First-principles data

Within TM, an O atom occupying a S lattice site (site 1 of 2) in AsS (arsenic monosulfide) (space group P212121) (site fraction 1/16) is found to have a calculated widest gap near the Fermi level of 1.743 eV and a calculated gap between filled and empty levels of 1.743 eV. Experiment gives undoped AsS (P21/c) a band gap of 2.4 eV (single crystal, photoconductivity threshold).

A sheet of Hf2ZrNbS8 (space group Pm) (2 layers) was studied in rev-vdW-DF2, where its work function equals 5.7 eV.

Ca4Zn2N2BiSb (space group I4/mmm) was studied in PBEsol, where its density of states within about 0.4 eV of the Fermi level equals 0.127 states/eV per atom, its energy of mixing from Ca2ZnNSb and Ca2ZnNBi in the P4/mmm structure equals 0.746 meV/atom, its shear modulus (Hill average) equals 46.71 GPa, its Young's modulus (Hill average) equals 114.2 GPa, its Poisson's ratio (Hill average) equals 0.222 and its longitudinal speed of sound in a polycrystal equals 4.905 km/s.

Within r2SCAN+rVV10, double perovskite Sr2CoMoO6 (space group I4/m) is found to have a net magnetic moment of 0.3 μB per atom.